Computed values

vacancy-ordered double perovskite cesium hafnium chloride
functional: HSE06@PBE
calculated E_g: 5.73 eV
experiment: optical gap 5.6 eV (powder, photoluminescence excitation maximum of the intrinsic 375 nm emission)

monoclinic GeSi11 (Cm, No. 8), P_Si (site 3 of 11), 1 in 33
functional: PBEsol
a-axis length: 14.23 Å
lattice parameter b: 3.844 Å
cell length c: 9.159 Å
average bond length at the dopant site (4 nearest neighbors): 2.337 Å
volume change per atom: -0.641 %

hexagonal-diamond germanium, (0001) surface, 6.7 Å film, hydrogen-capped
functional: rSCAN
calculated E_g: 0.64 eV

rhombohedral ZnCdNBr (R3m, No. 160), (11-20) surface, 5.2 Å film
functional: PBE
average nearest-neighbor distance: 2.107 Å
slab thickness between the outermost nuclei: 8.359 Å
smallest interatomic separation: 1.886 Å

rhombohedral Al2CS (R-3m, No. 166), (11-20) surface, 6.4 Å film
functional: PBE
surface energy: 1.42 J/m2

tetragonal CuAg (P4/nmm, No. 129), (110) surface, 5.9 Å film
functional: PBEsol
surface energy: 1.34 J/m2

indium phosphide (InP), (110) surface, 16.6 Å film
functional: HSE06@PBE
calculated E_g: 1.68 eV
experiment: bulk InP (F-43m): band gap 1.34 eV (298 K)

CuGaI4 (C2/m)
functional: PBE+D3(BJ)
V/N: 30.5 A^3/atom
experiment: CuGaI4 (I-4): volume 35.91 Å³/atom (diffraction)

cubic Pt3V (Pm-3m, No. 221)
functional: LDA
density of electronic states g(E) within roughly 0.2 eV on either side of the Fermi level: 1.158 states/eV per atom
Fermi-surface average of v_F: 2.522 10⁵ m/s
spin polarisation in the vicinity of the Fermi level: 74.04 %
maximum site-projected spin moment: 1.291 Bohr magnetons
experiment: Pt3V (phase not stated): ordered moment 1 μB (for V, 1.7 K, atomically ordered)

tetragonal PbYPSe (P4/mmm, No. 123), (110) surface, 5.9 Å film
functional: PBE
surface energy: 0.34 J/m2

triclinic Ga2AlPAs2 (P1, No. 1)
functional: PBE+D3
remark: doubtful: it includes the strain energy of another functional's geometry
energy relative to the composition-weighted average of Ga3PAs2 and Al3PAs2 in their P3m1 forms: 2.509 meV atom⁻¹

rhombohedral GeBiSbTe4 (R3m, No. 160), neutral V_Te (next to 3 Ge and 3 Sb), 28-atom cell, from the pure elements
functional: rev-vdW-DF2
formation enthalpy: 2.06 eV

BaScO2I (Cmcm), (100) surface, 6.0 Å film
functional: HSEsol
calculated lowest direct band-gap energy E_dir: 3.510 eV

Be4SeS3 (P-43m)
functional: PBE
highest Γ-point phonon frequency of the simulation cell: 647.5 cm-1
energy relative to the composition-weighted average of BeSe and BeS in their F-43m forms: 12.36 meV atom⁻¹

beta-silicon nitride (P63/m, No. 176), (0001) surface, 5.8 Å film
functional: SevenNet-l3i5+D3(BJ) (machine-learned potential)
surface energy: 3.00 J/m2
experiment: Si3N4 (phase not stated): mean surface energy 1.8 J/m² (powder, clean, not oxidised)

orthorhombic TiZrSeS3 (Amm2, No. 38)
functional: PBE
remark: doubtful: it includes the strain energy of another functional's geometry
energy relative to the composition-weighted average of ZrTiS4 and ZrTiSe4 in their Cmmm forms: -2.781 meV atom⁻¹

rhombohedral Zr2Hf2C3N (R-3m, No. 166), neutral N_i, 32-atom cell
functional: PBEsol
density of electronic states g(E) within roughly 0.4 eV on either side of the Fermi level: 0.167 states/eV per atom

monoclinic Sn4S3Se5 (Pm, No. 6), two-dimensional structure, 1 layer
functional: PBE+D3(BJ)
average nearest-neighbor distance: 2.649 Å
thickness between the outermost atoms: 3.336 Å
a-axis length: 3.764 Å
lattice parameter b: 13.00 Å

TaWS4 (Cm), sheet, 1 layer
functional: PBE+D3(BJ)
energy of cleavage: 0.60 J/m2

monoclinic antimony phosphate (SbPO4) (P21/m, No. 11), (010) surface, 14.6 Å film
functional: r²SCAN
calculated lowest direct band-gap energy E_dir: 4.314 eV

CsCl-type SiCo
functional: WC
total magnetic moment per atom: 0.26 μ_B/atom

MgZnO2 (Cmmm), (010) surface, 7.9 Å film
functional: PBE
surface energy: 3.04 J/m2

MoSi2-type AlAu2 (I4/mmm, No. 139), (001) surface, 17.5 Å film
functional: vdW-DF-cx
WF: 4.52 eV

tetragonal NbTaTe8 (P422, No. 89)
functional: PET-OMat-S (machine-learned potential)
Voigt–Reuss–Hill shear modulus: 11.79 GPa
Hill-averaged Young's modulus: 30.99 GPa
highest Γ-point phonon frequency of the simulation cell: 211.8 cm-1
ν_H: 0.314
isotropic aggregate V_P: 2.464 km s⁻¹
speed of sound (shear waves, polycrystal): 1.284 km s⁻¹